Calculated properties

1. BiMgSbSe4 in C2/m, +2% uniaxial strain along [100]: PBE calculated band gap 1.1 eV
2. Ca3WO6 (tricalcium tungstate) in R-3, at 8 GPa: PBE0@PBE calculated band gap 6.0 eV [experiment: Ca3WO6 (P21/c) at ambient pressure: band gap = 3.6 eV (powder, diffuse reflectance)]
3. Cd4O4PY in P4/mmm, +2.4% biaxial strain in the (001) plane, other dimensions held: PBE calculated band gap 0.0 eV
4. Nb2O5 (niobia) in I4/mmm: PBEsol calculated band gap 1.0 eV [experiment: Nb2O5 (phase not stated): band gap = 3.4 eV (n-type)]
5. BaSrHfTiO6 in Pmmm: PBE calculated band gap 2.3 eV
6. Li4H3O3I in P21/m: HSE06@PBE calculated band gap 5.4 eV
7. AlTaO4 (aluminium tantalate) in C2/m, -0.75% uniaxial strain along [010]: PBEsol calculated band gap 4.1 eV
8. NaPt2S3 (sodium platinum sulfide) in R-3m: PBEsol calculated band gap 1.0 eV
9. Ti3VSi8 (titanium vanadium silicide) in Amm2: RPBE calculated band gap 0.0 eV
10. ordered Sn0.5Ge0.5S in Pmn2_1: rev-vdW-DF2 (remark: doubtful: the k-points may have missed a band edge, or a crossing of bands) calculated band gap 0.8 eV
11. MoSSe in P-6m2, -0.8% uniaxial strain along [1-100]: HSE06@PBE calculated band gap 1.2 eV [experiment: MoSSe (P3m1): optical gap = 1.68 eV (film, 1 layer, photoluminescence)]
12. Ni2GeSi in Pmn21, +2% biaxial strain in the (010) plane, other dimensions held: vdW-DF-C09 calculated band gap 0.0 eV
13. SnSe (tin(II) selenide) in P6_3/mmc: HSE06 calculated band gap 0.0 eV [experiment: SnSe (orthorhombic, Pnma): band gap = 0.9 eV]
14. BeSeTeZn in P3m1: HSE06 calculated band gap 2.0 eV
15. CdPbSeTe in R3m, -1.2% biaxial strain in the (10-10) plane: PW91 calculated band gap 0.0 eV
16. LiCuBr2 (lithium copper bromide) in P-4m2, +0.75% biaxial strain in the (001) plane: B3PW91 calculated band gap 3.0 eV
17. wurtzite GaN in P63mc, +3.6% biaxial strain in the (11-20) plane: r2SCAN calculated band gap 1.6 eV [experiment: unstrained GaN (wurtzite, P63mc): band gap = 3.4 eV (at Γ)]
18. Mg3Hg2ZnSe6 (magnesium mercury zinc selenide) in P3m1: HSE06+D3(BJ) calculated band gap 1.3 eV
19. GaB2N3 in Fmm2: rVV10 calculated band gap 2.9 eV
20. Sn3Si5 in C2/c, -3.6% uniaxial strain along [100]: PBE0@PBE calculated band gap 1.3 eV
21. ordered Zn0.25Mg0.75O in P4mm: PBE0@PBE calculated band gap 2.5 eV
22. NaMnF3 in Pm-3m: r2SCAN (remark: not the ground state) calculated band gap 0.9 eV
23. IrNiGeSi in Pm, -1.5% biaxial strain in the (001) plane: PBE calculated band gap 0.0 eV
24. SnS2 (tin(IV) sulfide) in Fd-3m: HSEsol calculated band gap 1.9 eV [experiment: SnS2 (P-3m1): band gap = 2.31 eV]